First-principles data

[r2SCAN] tetragonal Co4Si in I4/m, under uniaxial strain of -1.5% in the [001] direction: lattice parameter along the a axis = 5.516 Å, lattice parameter c = 3.542 Å, ρ = 8.128 g/cm3, average nearest-neighbor distance = 2.451 Å, shortest Co–neighbor distance in the first coordination shell = 2.451 Å, longest Co bond length in the first coordination shell = 2.497 Å
[r2SCAN] orthorhombic VMnIrNi in Pmmm, under uniaxial strain of +2% in the [100] direction (remark: doubtful): lattice parameter along the a axis = 3.626 Å, lattice constant b = 3.746 Å, lattice parameter c = 3.785 Å, ρ = 11.53 g/cm3, average nearest-neighbor distance = 2.606 Å, shortest Ir–neighbor distance in the first coordination shell = 2.606 Å
[r2SCAN] trigonal Mg3Cd3Se2Te4 in P3m1, +1% (0001) biaxial strain: lattice parameter along the a axis = 4.537 Å, lattice parameter c = 21.79 Å, ρ = 4.611 g/cm3, average nearest-neighbor distance = 2.725 Å, shortest Te–neighbor distance in the first coordination shell = 2.786 Å, longest Te bond length in the first coordination shell = 2.846 Å
[r2SCAN] monoclinic Ba3Mg2As4 in C2/m: lattice parameter along the a axis = 17.21 Å, lattice constant b = 4.581 Å, lattice parameter c = 7.342 Å, ρ = 4.715 g/cm3, average nearest-neighbor distance = 2.861 Å, conventional unit-cell parameter β = 112.3 °
[r²SCAN+rVV10] PtSnSeS2 in C2/m, -0.75% biaxial strain in the (010) plane: lattice parameter along the a axis = 14.97 Å, lattice constant b = 3.647 Å, lattice parameter c = 9.519 Å, ρ = 6.256 g/cm3, average nearest-neighbor distance = 2.388 Å, shortest S–neighbor distance in the first coordination shell = 2.345 Å
[r²SCAN+rVV10] monoclinic PtSBr2 in P21/m, -2% (100) biaxial strain: lattice parameter along the a axis = 7.733 Å, lattice constant b = 3.423 Å, lattice parameter c = 7.471 Å, ρ = 6.589 g/cm3, average nearest-neighbor distance = 2.328 Å, shortest Pt–neighbor distance in the first coordination shell = 2.271 Å
[r2SCAN] orthorhombic Sr2OIBr in Ima2, -0.75% (100) biaxial strain: lattice parameter along the a axis = 6.403 Å, lattice constant b = 12.41 Å, lattice parameter c = 7.535 Å, ρ = 4.415 g/cm3, average nearest-neighbor distance = 2.714 Å, shortest Br–neighbor distance in the first coordination shell = 3.145 Å
[r2SCAN] CaZrV2O8 in I-4m2: lattice parameter along the a axis = 7.011 Å, lattice parameter c = 6.143 Å, ρ = 3.973 g/cm3, average nearest-neighbor distance = 1.796 Å
[r2SCAN] SrSnO3 in Cmcm, +1.6% uniaxial strain along [100]: lattice parameter along the a axis = 3.238 Å, lattice constant b = 10.73 Å, lattice parameter c = 7.697 Å, ρ = 6.313 g/cm3, average nearest-neighbor distance = 2.174 Å, shortest Sr–neighbor distance in the first coordination shell = 2.496 Å; vs measured: unstrained SrSnO3 (orthorhombic, Pnma): density 6.56 g/cm³ (powder, X-ray density)
[r2SCAN] C49 ZrSi2: lattice parameter along the a axis = 3.688 Å, lattice constant b = 14.86 Å, lattice parameter c = 3.666 Å, ρ = 4.870 g/cm3, average nearest-neighbor distance = 2.571 Å; vs measured: a = 3.72, b = 14.76, c = 3.67 Å (diffraction, on the paper's own axes), density 4860 kg/m³, or 4.86 g/cm³ (orthorhombic)
[r2SCAN] hexagonal HfCu2 in P6/mmm: lattice parameter along the a axis = 4.224 Å, lattice parameter c = 2.873 Å, ρ = 11.43 g/cm3, average nearest-neighbor distance = 2.570 Å
[r2SCAN] trigonal MgCd2S3 in P-3m1, -0.5% (0001) biaxial strain: lattice parameter along the a axis = 3.782 Å, lattice parameter c = 9.363 Å, ρ = 4.945 g/cm3, average nearest-neighbor distance = 2.667 Å, shortest Mg–neighbor distance in the first coordination shell = 2.624 Å, longest Mg bond length in the first coordination shell = 2.624 Å
[r²SCAN+D3(BJ)] monoclinic SnGe5P6 in Cm, under 1.5 GPa pressure: lattice parameter along the a axis = 6.325 Å, lattice constant b = 10.95 Å, lattice parameter c = 7.780 Å, ρ = 4.273 g/cm3, average nearest-neighbor distance = 2.344 Å, shortest Sn–neighbor distance in the first coordination shell = 2.496 Å
[HSE06] triclinic InBiTa2O8 in P-1, -0.8% (001) biaxial strain: lattice parameter along the a axis = 5.318 Å, lattice constant b = 7.543 Å, lattice parameter c = 7.682 Å, ρ = 8.920 g/cm3, average nearest-neighbor distance = 1.973 Å, shortest Bi–neighbor distance in the first coordination shell = 2.198 Å
[r2SCAN] Al4SiGe3P4 in Cm, +1% biaxial strain in the (001) plane: lattice parameter along the a axis = 19.63 Å, lattice constant b = 3.941 Å, lattice parameter c = 6.717 Å, ρ = 3.075 g/cm3, average nearest-neighbor distance = 2.388 Å, shortest Al–neighbor distance in the first coordination shell = 2.382 Å
[r2SCAN] In4AlP4As in I-4m2, at 1 GPa: lattice parameter along the a axis = 4.121 Å, lattice parameter c = 29.16 Å, ρ = 4.594 g/cm3, average nearest-neighbor distance = 2.505 Å, mean distance between the aluminum site and the 4 closest atoms = 2.405 Å